Computed values

Crystal & Symmetry & Case & experiment & Functional & Remark & Result \\
\hline
Cl1 Na1 Pb1 Se1 & R3m, No. 160 & - & - & GGA-PBEsol & - & bulk modulus B 30 GPa \\
C1 Ge1 Nb1 Zr1 & P$\bar{3}$m1, No. 164 & - & - & SG4 & - & calculated E$_g$ 0.0 eV \\
SrMgSe2 & R-3m & +0.5% biaxial strain in the (0001) plane & - & r²SCAN & - & energy difference ΔE with respect to the unstrained lattice 0.363 meV per atom; half-trace of the in-plane stress tensor (compression negative) 0.513 GPa \\
ordered Mg$_{0.25}$Hg$_{0.5}$Zn$_{0.25}$S & P3m1, No. 156 & - & - & PET-OMAD-S (machine-learned potential) & without LO-TO splitting & top zone-centre optical mode 360 cm-1 \\
Al1 Ta1 Zr1 & Imma, No. 74 & - & - & PET-OMAD-S (machine-learned potential) & - & shear modulus (VRH average) 59.04 GPa; VRH Young's modulus 153.9 GPa; Voigt-Reuss-Hill Poisson ratio ν$_{VRH}$ 0.303; longitudinal wave velocity of the polycrystalline aggregate 4.866 km/s; polycrystalline shear wave velocity 2.585 km/s; θ$_D$ from elastic constants 323.8 K \\
Bi2 Ge2 Te5 & R3m, No. 160 & - & - & rev-vdW-DF2 & - & lowest ω$_{opt}$(Γ) (< 0 if imaginary) 24.09 cm-1 \\
Al1 Fe1 Mn1 Pt1 & F$\bar{4}$3m, No. 216 & - & - & LDA & - & atomic volume 12 Å3/atom \\
ordered Na$_{0.5}$Li$_{0.5}$BeSb & P$\bar{3}$m1, No. 164 & +3.6% axial strain along [11$\bar{2}$0] at fixed cross-section & - & GW (G0W0 from HSE06) & - & calculated minimum direct energy gap 1.987 eV \\
Ca1 Pb1 Se2 & P4/mmm, No. 123 & - & - & WC & - & enthalpy of formation -1.4 eV/atom \\
Co2Al2SiGe & Imma & - & - & PBEsol+DMFT & - & highest long-lived on-site d-electron moment in the paramagnetic (PM) phase 0.246 Bohr magnetons; maximum short-time (τ = 0) d-shell moment 1.339 Bohr magnetons; effective mass enhancement 1.406 \\
delafossite YCuO2 & R-3m & +1.6% biaxial strain in the (0001) plane & - & PET-OMAD-S+D3(BJ) (machine-learned potential) & - & energy difference ΔE with respect to the unstrained lattice 4.722 meV per atom; half-trace of the in-plane stress tensor (compression negative) 3.124 GPa \\
B2 IrAl & - & uniaxial strain ∥ [001]: -2.25% & - & GGA-PBEsol & - & lowest ω$_{opt}$(Γ) (< 0 if imaginary) 297.2 cm-1 \\
TiNiSi4 & R-3m & - & - & GGA-PBEsol & - & density of electronic states g(E) within roughly 0.2 eV on either side of the Fermi level 0.353 states/eV per atom; shear modulus (VRH average) 80.89 GPa; VRH Young's modulus 204.0 GPa; C11 229.9 GPa; C12 112.6 GPa; C13 73.86 GPa \\
arsenopyrite-type FeAsTe & - & - & - & r²SCAN & - & atomic volume 18 Å3/atom \\
AlNbO4 & P2/c & - & - & GGA-PBEsol & without LO-TO splitting & top zone-centre optical mode 828 cm-1 \\
Sc2C & P-3m1 & - & - & rVV10 & without LO-TO splitting & top zone-centre optical mode 450 cm-1 \\
Br1 I1 S2 V1 & P$\bar{1}$, No. 2 & - & - & rVV10 & - & enthalpy of formation -0.8 eV/atom \\
SnGe & R-3m & at 1 GPa & - & PET-MAD-S 1.6 (machine-learned potential) & - & atomic volume 29 Å3/atom \\
Ba1 F6 Ir1 & R$\bar{3}$m, No. 166 & (11$\bar{2}$0) in-plane biaxial strain of +1.5% & - & HSE & - & magnetization M 0.1 μ_B/atom \\
Co5 Nb1 & Cmmm, No. 65 & - & - & SevenNet-l3i5 (machine-learned potential) & - & frequency of the highest optical mode at Γ in the computed cell 260.9 cm-1 \\
Mo8 Nb1 W1 & P$\bar{1}$, No. 2 & in the Mo$_8$CrW lattice & - & HSE & - & calculated E$_g$ 0.0 eV \\
Ir1 Ti1 & Cmmm, No. 65 & - & - & HSE & doubtful: it includes the strain energy of another functional's geometry & enthalpy of formation -1.1 eV/atom \\
ZrGeO4 & Cmmm & - & - & rSCAN & - & average electron effective mass 0.40 mₑ \\
Au1 Ga1 Te2 & P1, No. 1 & (001) in-plane biaxial strain of -0.5% & - & r2SCAN+D3(BJ) & - & lowest ω$_{opt}$(Γ) (< 0 if imaginary) 27.23 cm-1 \\
MgGeTe2 & P63mc & - & - & r2SCAN+rVV10 & - & enthalpy of formation -0.4 eV/atom \\
Ag1 Co2 Mn1 N1 & P4/mmm, No. 123 & - & - & PET-OMat-S (machine-learned potential) & - & atomic volume 12 Å3/atom \\
SrS2O6 & R3 & - & - & r2SCAN+D3(BJ)-ATM & - & orientationally averaged electronic relative permittivity ε$_r$,∞ 2.140; long-wavelength index of refraction (isotropic average) 1.463; optical birefringence (extraordinary minus ordinary) -0.017 \\
ordered ZrS$_{0.5}$SeTe$_{0.5}$ & Cm, No. 8 & uniaxial strain ∥ [010]: -1% & - & rVV10 & - & lowest ω$_{opt}$(Γ) (< 0 if imaginary) 61.07 cm-1 \\
ordered TaW$_{0.5}$Mo$_{1.5}$ & P4/mmm, No. 123 & - & - & HSE & doubtful: it includes the strain energy of another functional's geometry & enthalpy of formation -0.2 eV/atom \\
ordered In$_{0.75}$Al$_{0.25}$P$_{0.5}$As$_{0.5}$ & P3m1, No. 156 & uniaxial strain ∥ [1$\bar{1}$00]: -3% & - & AM05 & - & calculated minimum direct energy gap 0.198 eV \\
BiNbO4 & P2/c & on the lattice of InNbO4 & unstrained BiNbO4 (P-1): band gap = 3.36 eV (powder, diffuse reflectance) & GGA-PBEsol & - & calculated minimum direct energy gap 2.104 eV \\
C1 N1 Zr4 & Cmmm, No. 65 & +2% biaxial (010) strain at constant perpendicular cell length & - & PET-OMAD-S (machine-learned potential) & - & lowest ω$_{opt}$(Γ) (< 0 if imaginary) 53.60 cm-1 \\